First-principles data

formula	space group	case	theory	remark	result	measured
Cu2Al	Cmmm, no. 65	-	PET-OMAD-S (machine-learned potential)	-	formation energy -0.2 eV/atom	Cu2Al (phase not stated): formation enthalpy = -16.5 kcal/mol (298 K)
MgCdHgSe3	Cm	-	PET-MAD-S 1.6+D3(BJ) (machine-learned potential)	-	frequency of the lowest Γ-point optical mode (negative values denote imaginary frequencies) 29.76 cm-1; average lattice thermal conductivity at 300 K 1.181 W m-1 K-1; average lattice thermal conductivity of the isotopically pure crystal at 300 K 1.194 W m-1 K-1	-
Sc3CuO	Pm-3m, no. 221	-	SevenNet-l3i5 (machine-learned potential)	-	frequency of the lowest Γ-point optical mode (negative values denote imaginary frequencies) 57.98 cm-1	-
Mn2As	P4/nmm, no. 129	+3% axial strain in the [100] direction	PBEsol	-	frequency of the lowest Γ-point optical mode (negative values denote imaginary frequencies) 56.24 cm-1	-
BaSe3	Cmcm, no. 63	-	LDA	-	computed bandgap 0.0 eV	BaSe3 (P-421m): band gap = 1.6 eV (powder, optical absorption edge)
Zn3InGaO6	R3m, no. 160	-	GAM	-	computed bandgap 1.3 eV	Zn3InGaO6 (amorphous): optical gap = 2.95 eV (298 K, nominal target composition, film Zn content differs, Tauc plot)
ScHf2Cu3	P4/mmm, no. 123	-	PET-OMAD-S (machine-learned potential)	-	formation energy -0.2 eV/atom	-
AlSb	F-43m, no. 216	sheared by +1.5% between the [110] and [001] axes	r2SCAN	without LO-TO splitting	highest Γ-point phonon frequency 316 cm-1	unstrained AlSb (F-43m): highest zone-centre phonon = 319 cm⁻¹ (infrared reststrahlen reflectivity)